HSE predicts that LaHgSbS (R3̄m) (under biaxial strain of -3.6% in the (0001) plane, other dimensions fixed) has a theoretical minimum direct band gap of 0.370 eV.
DSH gives orthorhombic tridymite (silicon(IV) oxide) (C222₁) a theoretical minimum direct band gap of 10.64 eV. When SiO2 (P42/mnm) is measured, the optical gap is 8.75 eV (single crystal, 290 K, optical absorption threshold).
DD-r2SCANH gives niobium oxydiiodide (C2/m) (in the NbOBr₂ lattice) a theoretical minimum direct band gap of 1.553 eV.
HSE06+D3(BJ) gives C₁₄H₁₄N₄O₄ (P1̄) a theoretical minimum direct band gap of 3.219 eV.
PBEsol+D3 predicts that LiZn2GaS4 (I-42m) (-0.8% biaxial strain in the (100) plane) has a theoretical minimum direct band gap of 2.416 eV.
GGA-PBEsol gives BaCaCdSb₂ (Cmc2₁) (uniaxial [100] strain of +1%) (remark: doubtful: the gap is so narrow that the bands may be crossed or inverted) a theoretical minimum direct band gap of 0.399 eV.
M06-SX predicts that SnPt₂S₂Se₄ (Cm) has a theoretical minimum direct band gap of 1.893 eV.
TASK gives HgN₂ (C2/m) a theoretical minimum direct band gap of 2.255 eV.
HSE gives MgTeMoO6 (P21212) (+1% biaxial strain in the (001) plane) a theoretical minimum direct band gap of 4.289 eV.
HSE06+D3 gives C₂H₈CdI₂N₄S₂ (P2₁/c) a theoretical minimum direct band gap of 4.416 eV. In experiments on C2H8CdI2N4S2 (P21/c), the optical gap is 3.83 eV (ultraviolet cut-off of the transmission spectrum).
revPBE0 gives lead metastannate (C2/m) ((001)-plane biaxial strain: +1.5%) a theoretical minimum direct band gap of 3.988 eV. In the lab, unstrained PbSnO3 (Fd-3m) shows a band gap of 2.8 eV (powder, UV-vis diffuse reflectance).
B1WC predicts that Ba2MoWO8 (I-4) has a theoretical minimum direct band gap of 5.781 eV.
HSE gives In₂ZrCl₆ (P3̄1m) a theoretical minimum direct band gap of 3.009 eV.
HSE06@PBE predicts that KLaSn₂O₆ (I4̄2m) ((001)-plane biaxial strain: +2%) has a theoretical minimum direct band gap of 3.024 eV.
HSE06+D3(BJ) predicts that C₇H₈N₂O₂ (P1̄) has a theoretical minimum direct band gap of 3.808 eV.
M06-SX gives silver antimony disulfide (Pnma) a theoretical minimum direct band gap of 2.351 eV and a median optical transition energy of 4.792 eV. Experiment gives AgSbS2 (miargyrite, monoclinic, Cc) a band gap of 1.72 eV (powder, diffuse reflectance spectroscopy).
GGA-PBEsol predicts that CaZnSiGeN₄ (I4̄) has a theoretical minimum direct band gap of 2.531 eV.
HSE predicts that Cd₂AlNS₂ (Cmc2₁) has a theoretical minimum direct band gap of 2.681 eV and a directional harmonic mean hole mass ⟨1/mh*⟩⁻¹ of 0.713 m0.
GGA-PBEsol predicts that CdSiN₂ (I4̄2d) ((001)-plane biaxial strain: +1.2%) has a theoretical minimum direct band gap of 2.260 eV.
r2SCAN+rVV10 gives FeN₃O₃Br (P6₃mc) a theoretical minimum direct band gap of 1.558 eV.
HSE gives Mg₂Cd₅Te₇ (R3m) a theoretical minimum direct band gap of 1.861 eV.
rVV10 gives Sn6H16O4P2 (P-1) (+1.5% biaxial strain in the (100) plane) (remark: doubtful: it relaxed to a cell whose proportions differ from the given one's by over 8%) a theoretical minimum direct band gap of 2.075 eV.
HSE predicts that ordered Sc₀.₅In₀.₂₅Ga₀.₂₅N (Ima2) has a theoretical minimum direct band gap of 3.080 eV.
r2SCAN50 predicts that Cd₂ZnSSe₂ (Cmc2₁) (uniaxial ε_[100] = +2.4%, ε⊥ = 0) has a theoretical minimum direct band gap of 4.432 eV.